{"formula": "Sr₂TeSe₂", "sg": "I4/mmm", "case": "under 4 GPa", "xc": "LAK", "theoretical direct band gap [eV]": 2.005}
{"formula": "CaNiN", "sg": "P4/mmm", "case": "+0.8% [001] uniaxial strain", "xc": "DFT (PBEsol)", "volume per atom [Å^3/atom]": 14.6, "observed": "unstrained CaNiN (P42/mmc): volume = 14.98 Å³/atom (diffraction)"}
{"formula": "Ge4SSe2Te", "sg": "P2/m", "case": "at 6 GPa", "xc": "HSE03", "theoretical E_gap [eV]": 0.00}
{"formula": "InGa₂B₂Bi₅", "sg": "R3m", "case": "+3.6% equibiaxial strain in (0001)", "xc": "vdW-DF", "DOS within ~0.2 eV of E_F [states/eV per atom]": 0.195}
{"formula": "Al₂Ga₂N₃As", "sg": "P3m1", "case": "-1.2% [0001] uniaxial strain", "xc": "DFT (r2SCAN)", "DOS within ~0.2 eV of E_F [states/eV per atom]": 0.084, "strain energy E_s [meV atom⁻¹]": 1.492, "σ_uniaxial (tensile > 0) [GPa]": -2.848}
{"formula": "RuCuZn₂", "sg": "R3̄m", "xc": "DFT (r2SCAN)", "mass per unit volume [g/cm^3]": 9.309, "average distance from each atom to its closest neighbor [Å]": 2.592, "length of lattice vector a [Å]": 2.693, "lattice constant c [Å]": 25.17, "shortest interatomic distance involving Ru [Å]": 2.649}
{"formula": "Mg2Sc2S3Te2", "sg": "P-3m1", "xc": "DFT-LDA", "average electron effective mass [m0]": 1.57}
{"formula": "Nb₂TaSiGe₅", "sg": "C2", "case": "+1.2% equibiaxial strain in (001)", "xc": "DFT (r2SCAN)", "length of lattice vector a [Å]": 5.005, "b [Å]": 8.667, "lattice constant c [Å]": 6.706, "mass per unit volume [g/cm^3]": 8.653, "average distance from each atom to its closest neighbor [Å]": 2.634, "shortest Nb nearest-neighbour distance [Å]": 2.641}
{"formula": "Mn₅Au", "sg": "P6̄2m", "xc": "SevenNet-l3i5 (machine-learned potential)", "softest optical mode frequency at q = 0 (negative if unstable) [1/cm]": 58.75}
{"formula": "SiCl₄", "sg": "I4̄3m", "case": "under 1 GPa", "xc": "rev-vdW-DF2", "volume per atom [Å^3/atom]": 28.6}
{"formula": "L12 VPd₃", "case": "+1.5% [001] uniaxial strain", "xc": "DFT (r2SCAN)", "remark": "doubtful: the cells may be in different spin or electronic states, so their differences needn't come from the stated change", "DOS within ~0.2 eV of E_F [states/eV per atom]": 1.102, "average Fermi velocity [10⁵ m/s]": 2.346, "spin polarization near the Fermi level [%]": 77.69, "largest single-site spin moment (m_max) [Bohr magnetons]": 1.663, "strain energy E_s [meV atom⁻¹]": -0.169, "σ_uniaxial (tensile > 0) [GPa]": 1.591}
{"formula": "CoPd₄", "sg": "I4/m", "case": "AFM stacking of FM (110) layers", "xc": "DFT (r2SCAN)", "magnetic moment per atom [Bohr magnetons per atom]": 0.00}